DFT results

PBEsol gives monoclinic YSc4AlN6 in No. 6 an E_form of -1.8 eV/atom.

Experimentally, MgZnO2 (alloy, P63mc) has a band gap of 4.5 eV (film). HSE06@PBE gives rhombohedral MgZnO2 in No. 160 a calculated largest energy gap near the Fermi level of 3.481 eV and a calculated energy gap between occupied and unoccupied states of 3.481 eV.

LDA gives the (11-20) surface plane of rhombohedral MgGeN2 (magnesium germanium nitride) in No. 160 (9.6 Å film) (remark: doubtful: it includes the strain energy of another functional's geometry) a surface energy σ of 1.4 J m⁻².

r2SCAN predicts that rhombohedral Cd5SeTe4(11-20) surface in No. 160 (4.6 Å film) (remark: doubtful: it includes the strain energy of another functional's geometry) has a surface energy σ of 0.2 J m⁻².

PBEsol predicts that tetragonal SrPdCdGa2 in No. 129 has an E_form of -0.6 eV/atom.

PBE gives the (100) surface of LaPd2Sb2 in P4/nmm (7.1 Å film) a surface energy σ of 0.8 J m⁻².

PBE+D2 predicts that trigonal B3P2Sb(11-20) surface in No. 156 (10.2 Å film) (remark: doubtful: it includes the strain energy of another functional's geometry) has a surface energy σ of 1.5 J m⁻².

LDA gives an ultrathin sheet of Ga6Te3Se2S (remark: doubtful) an electron affinity χ of 4.3 eV.

LDA gives monoclinic Nb2W2Mo(100) surface in No. 12 (19.4 Å film) an avg. NN distance rNN of 2.643 angstrom, a slab thickness d between the centres of the outermost atoms of 17.75 angstrom and a smallest interatomic separation of 2.522 angstrom.

r2SCAN predicts that the (100) surface of Zr3Ga2 in P4/mbm (10.9 Å film) has a DOS near EF (about ±0.2 eV) of 1.176 states/eV per atom.

PBE gives monoclinic Ba3Cd2As4(010) surface in No. 12 (9.3 Å film) an electron affinity χ of 3.0 eV.

PBE gives Co2CdSi in P4/mmm a softest optical mode frequency at q = 0 (negative if unstable) of 105.1 cm^-1.

HSE06 predicts that the (11-20) surface of KO3Br in R3m (12.1 Å film) has an electron affinity χ of 1.7 eV.

PBEsol gives a (110) slab of InP (indium phosphide) (about 8 Å thick, with N for the outermost P) an avg. NN distance rNN of 2.258 angstrom, a thickness d from the bottommost to the topmost atom of 5.335 angstrom and a minimum distance d_min from a substitution site to any atom in the rest of the slab of 2.130 angstrom.

PBEsol+D3(BJ) gives a neutral As-on-Zn antisite defect (As_Zn) in tetragonal RbZn4As3 in No. 123 (32-atom cell, from the pure elements) (remark: doubtful: it includes the strain energy of another functional's geometry) an E_form of 1.3 eV.

r2SCAN gives orthorhombic GaAl5As6 in No. 25 a lattice parameter along the a axis of 4.016 angstrom, a length of lattice vector b of 12.05 angstrom, a lattice parameter c of 5.670 angstrom, a density of 3.960 g/cc, an avg. NN distance rNN of 2.457 angstrom and an average distance from Ga to its 4 nearest neighbors of 2.459 angstrom.

r2SCAN+D3(BJ) gives hexagonal ZnAg3 in No. 194 a DOS near EF (about ±0.4 eV) of 0.263 states/eV per atom.

PBEsol gives chalcopyrite copper aluminum ditelluride(110) surface (6.4 Å film) a surface energy σ of 0.4 J m⁻².

LDA+U predicts that the (110) surface of MgV2O6 in C2/m (6.5 Å film) has a VBM depth below vacuum of 7.6 eV.

PBEsol predicts that trigonal BaNa2S2(11-20) surface in No. 164 (9.1 Å film) has a calculated band gap Eg of 2.5 eV.

PBEsol predicts that a neutral N-on-C antisite in Zr4C3N in Pm-3m (32-atom cell) has a mean outward displacement of first-shell atoms from the defect site of 0.005 angstrom and a max. displacement of host atoms of 0.011 angstrom.

r2SCAN predicts that the (001) surface of WMoSi4 in I41/amd (15.6 Å film) has a work function φ of 4.6 eV.

Measurements on the (110) surface of GaAs (F-43m) find a surface energy of 0.73 J/m² (single crystal, (110) face, indentation bend fracture). PBE predicts that the (110) surface plane of GaAs (gallium arsenide) (10.2 Å film) has a surface energy σ of 0.6 J m⁻².

Experiment gives LiNbO3 (R3c) a = 5.15, c = 13.867 Å (298 K) and a density of 4.64 g/cm³ (trigonal, X-ray density). PBE predicts that ferroelectric lithium niobate has a lattice parameter along the a axis of 5.183 angstrom, a lattice parameter c of 14.00 angstrom, a density of 4.524 g/cc, an avg. NN distance rNN of 1.923 angstrom and an average distance from Nb to its 3 nearest neighbors of 1.884 angstrom.

SevenNet-0 (machine-learned potential) gives RuRhAl2 in P4/mmm a bulk elastic modulus of 189 GPa.

PBE+D3(BJ) predicts that a sheet of SnGeS4 in P2/m (2 layers) has an electron affinity χ of 5.6 eV.

As measured, bulk BaS (Fm-3m) has an optical gap of 3.88 eV (at an unstated temperature). HSE06 gives NaCl-type barium sulfide(110) surface (6.8 Å film) a calculated band gap Eg of 2.0 eV.

PBEsol predicts that orthorhombic PdNi3(110) surface in No. 47 (6.2 Å film) has a surface energy σ of 2.0 J m⁻².

In experiments on MgZn2O3 (alloy, P63mc), the band gap is 3.99 eV (film, optical transmission). HSE06@PBE predicts that trigonal MgZn2O3 in No. 156 has a calculated direct gap Eg,dir of 3.159 eV.

LDA predicts that a (110) slab of ScTaGaAl (about 7 Å thick (on the ordered crystal's own axes)) has a work function φ of 4.3 eV.

PBE+D3(BJ) gives an ultrathin sheet of monoclinic BiSb3Se3Te3 in No. 8 (1 layer) a VBM depth below vacuum of 5.0 eV.

revPBE predicts that L12-ordered Fe3Pt(111) surface (8.5 Å film) has a DOS near EF (about ±0.2 eV) of 1.130 states/eV per atom, a spin polarization near the Fermi level of -76.65 % and a largest atomic spin magnetic moment of 2.903 μ_B.